Computed values

compound	space group	case	method	volume per atom [Å³/atom]	experimental value
HfCu4Zn	F-43m	-	r2SCAN	13.4	-
AgGaSeTe	I212121	-	PBEsol	27.0	-
RbScO2	P63/mmc	ε_[1-100] = +1%, uniaxial	r2SCAN	14.7	unstrained RbScO2 (P63/mmc): volume = 14.63 Å³/atom (diffraction)
Al3Sc2Au2Zn	P-4m2	-	SevenNet-l3i5 (machine-learned potential)	17.4	-
MgZn5O6	P-3m1	ε_[0001] = +1%, uniaxial	rigid-ion Morse (force field)	9.2	-
CdZn5S6	P-4m2	-	Stillinger-Weber (force field)	20.6	-
MgZnPb2As4	I-4	-	LDA	27.4	-
Ga4AlP5	R3m	-	r2SCAN	20.3	-
TaWC	Cm	-	r2SCAN+SOC	13.0	-
SrTiF5	C2/c	6 GPa	r2SCAN	12.5	-
NiIn2	Fm-3m	-	PBEsol	19.2	-
CoSc3N	Pm-3m	-	PET-OMat-S (machine-learned potential)	16.4	-